First-principles data

Measurements on undoped Cu2CdGeSe4 (I-42m) find a band gap of 1.29 eV (300 K). Within HSE06, Ru substituting for Cu in stannite Cu2CdGeSe4 (I-42m) (6.25% Ru) (remark: doubtful) is found to have a calculated widest gap near the Fermi level of 0.518 eV and a calculated gap between filled and empty levels of 0.518 eV.

CuFeCl3Br (P1) was studied in TPSSh, where its calculated widest gap near the Fermi level equals 1.429 eV, its calculated gap between filled and empty levels equals 1.429 eV and its largest spin moment on one atom equals 3.807 μB.

Within HSE06, MgGaAlSe2Te2 (P1) is found to have a calculated widest gap near the Fermi level of 2.566 eV and a calculated gap between filled and empty levels of 2.566 eV.

Within DD-r²SCANH, a carbon dopant on a nitrogen site (next to 4 Sc and 2 Y) in YSc2N3 (Pmmn) (4.17% C doping) (remark: doubtful: the run may have ended in a false, metastable or unconverged electronic or spin state) is found to have a calculated widest gap near the Fermi level of 0.467 eV, a calculated gap between filled and empty levels of 0.000 eV, a net spin moment of the cell of 0.250 μB and a largest spin moment on one atom of 0.126 μB.

Within HISS+SOC, germanium carbide (P-6m2) is found to have a calculated widest gap near the Fermi level of 1.583 eV and a calculated gap between filled and empty levels of 1.583 eV.

In6Ga2P3As5 (P1) was studied in HSE06, where its calculated widest gap near the Fermi level equals 0.816 eV and its calculated gap between filled and empty levels equals 0.816 eV.

Measurements on undoped MgTe (phase not stated) find a band gap of 3.49 eV. A cadmium dopant on a magnesium site in magnesium telluride (R-3m) (1 out of 14) was studied in HSE06+D3(BJ), where its calculated widest gap near the Fermi level equals 2.460 eV and its calculated gap between filled and empty levels equals 2.460 eV.

Experiment gives undoped BeTe (F-43m) a band gap of 2.8 eV (indirect). Within PBEsol+SOC, a tin dopant on a tellurium site in B3 beryllium telluride (1 out of 27) (remark: doubtful: the moment doesn't fit the electron count, so bands are partly filled on this k-mesh) is found to have a calculated widest gap near the Fermi level of 0.889 eV and a calculated gap between filled and empty levels of 0.000 eV.